We ran rVV10 on NaVSi2O6 (space group C2/c) and found that its bulk elastic modulus is 113 GPa. In the lab, it shows a bulk modulus of 114.7 GPa (single crystal, single-crystal XRD in diamond-anvil cell to 11 GPa). We ran optB88-vdW on MgCr2O4 (space group Cmcm) and found that its bulk elastic modulus is 192 GPa. Experiment gives it a bulk modulus of 185.4 GPa (with its pressure derivative fixed at 4, by x-ray diffraction under pressure). When strontianite (SrCO3) (space group Pnma) is calculated with rVV10, Reuss's bound, as under hydrostatic pressure, the bulk elastic modulus is 62 GPa. When it is measured, the bulk modulus is 59 GPa (strontianite (aragonite type), single crystal, 298 K, adiabatic, from single-crystal stiffnesses, Brillouin spectroscopy). We ran BLYP on Bi12GeO20 (space group I23) and found that its bulk elastic modulus is 40 GPa. In experiments on it, the bulk modulus is 63 GPa (powder, synchrotron X-ray diffraction under pressure).